Calculated properties

Task: estimate the r2SCAN result for rhombohedral LuScIn2N4 (R-3m, No. 166).
Answer: volume 12.6 Å³ per atom

As measured, PtAs2 (Pa-3) has a volume of 17.70 Å³/atom (diffraction).
Task: estimate the PBEsol result for sperrylite (PtAs2).
Answer: volume 17.8 Å³ per atom

Task: estimate the r²SCAN+D3(BJ)-ATM result for tetragonal Ti4Zn (I4/mmm, No. 139) (+1.2% biaxial strain in the (100) plane).
Answer: volume 16.6 Å³ per atom

Task: estimate the r2SCAN result for orthorhombic MgNbPt2 (Cmmm, No. 65).
Answer: volume 15.8 Å³ per atom

Q: What does PBEsol give for CsYSe2 (P-3m1)?
A: The volume is 31.6 Å³ per atom.

Task: estimate the AM05 result for monoclinic Cs5F4I (C2/m, No. 12).
Answer: volume 34.1 Å³ per atom

Q: What does r2SCAN give for tetragonal KTlH2F4 (I422, No. 97)?
A: The volume is 14.4 Å³ per atom.

Q: What does PET-OMAD-S (machine-learned potential) give for tetragonal TiMo2N (P4/nmm, No. 129)?
A: The volume is 12.5 Å³ per atom.

Task: estimate the MACE-MPA-0 (machine-learned potential) result for orthorhombic Sr4Ir2Pt2CN3 (Fmmm, No. 69).
Answer: volume 19.5 Å³ per atom

Measurements on MnAlGe (P4/nmm) find a volume of 15.15 Å³/atom (diffraction).
Task: estimate the PET-OMat-S (machine-learned potential) result for orthorhombic MnAlGe (Pnma, No. 62).
Answer: volume 13.2 Å³ per atom

Task: estimate the PBEsol result for cubic ScAgCd2 (Fm-3m, No. 225) (+1.6% biaxial strain in the (111) plane).
Answer: volume 19.5 Å³ per atom

Task: estimate the r2SCAN result for Al2Ga3Sb2As3 (Cm).
Answer: volume 25.1 Å³ per atom

Q: What does PBEsol give for Nb2Mo3 (Fmmm) (remark: doubtful: it relaxed to a cell whose proportions differ from the given one's by over 8%)?
A: The volume is 16.1 Å³ per atom.

Task: estimate the vdW-DF3-opt2 result for Rb6OTe2 (P-3m1).
Answer: volume 36.1 Å³ per atom

Experiment gives Cs2NaAlF6 (R-3m) a volume of 16.46 Å³/atom (diffraction).
Q: What does LDA give for cubic Cs2NaAlF6?
A: The volume is 14.8 Å³ per atom.

Q: What does MACE-MPA-0 (machine-learned potential) give for hexagonal WCoP (P-62m, No. 189)?
A: The volume is 12.0 Å³ per atom.

Q: What does rVV10 give for monoclinic Sb3AsO2S4 (Cm, No. 8)?
A: The volume is 22.1 Å³ per atom.

Task: estimate the r²SCAN+rVV10 result for orthorhombic Ta2NiIrPt2Zn2 (C222, No. 21) (+1.6% biaxial strain in the (001) plane).
Answer: volume 14.8 Å³ per atom

Task: estimate the r2SCAN result for Hf2N2Se (Immm).
Answer: volume 17.3 Å³ per atom

Q: What does r²SCAN+SOC give for tetragonal PdAuAgIn (I-4m2, No. 119) (-3.6% biaxial strain in the (100) plane)?
A: The volume is 17.0 Å³ per atom.

When unstrained Co (P63/mmc) is measured, the volume is 11.07 Å³/atom (diffraction).
Task: estimate the EAM (force field) result for hcp Co (P63/mmc, No. 194) (+2% uniaxial strain along [1-100]).
Answer: volume 11.2 Å³ per atom

Task: estimate the optB88-vdW result for monoclinic PtTlF6 (C2/m, No. 12).
Answer: volume 14.1 Å³ per atom

Task: estimate the PET-OMAD-S (machine-learned potential) result for tetragonal Ba4Zn (I4/mmm, No. 139).
Answer: volume 47.0 Å³ per atom

Q: What does LDA give for trigonal H2AsPZrO6 (P3, No. 143)?
A: The volume is 12.2 Å³ per atom.

Q: What does PBEsol give for CuAu-ordered InGaP2 (P-4m2, No. 115)?
A: The volume is 22.7 Å³ per atom.

In the lab, unstrained Al2O3 (C2/m) shows a volume of 9.37 Å³/atom (diffraction).
Q: What does r²SCAN+rVV10 give for theta-Al2O3 (C2/m, No. 12) (-0.5% uniaxial strain along [010])?
A: The volume is 9.3 Å³ per atom.

In the lab, GeF4 (I-43m) at ambient pressure shows a volume of 16.50 Å³/atom (diffraction).
Q: What does rVV10 give for cubic GeF4 (I-43m, No. 217) (at 2 GPa)?
A: The volume is 14.0 Å³ per atom.

Q: What does r2SCAN give for CsAcTeSe (R3m) (-0.5% uniaxial strain along [11-20])?
A: The volume is 42.7 Å³ per atom.

Task: estimate the LDA result for orthorhombic Ga2Al2PAs3 (Fmm2, No. 42).
Answer: volume 21.9 Å³ per atom

Q: What does r2SCAN give for CoNi2Cu (P4/mmm)?
A: The volume is 10.8 Å³ per atom.

Task: estimate the LDA result for orthorhombic GeSi2 (Imma, No. 74) (-3% biaxial strain in the (001) plane).
Answer: volume 19.8 Å³ per atom

Q: What does PBEsol give for cubic RhPdCuAl (F-43m, No. 216) (+1% biaxial strain in the (111) plane)?
A: The volume is 13.2 Å³ per atom.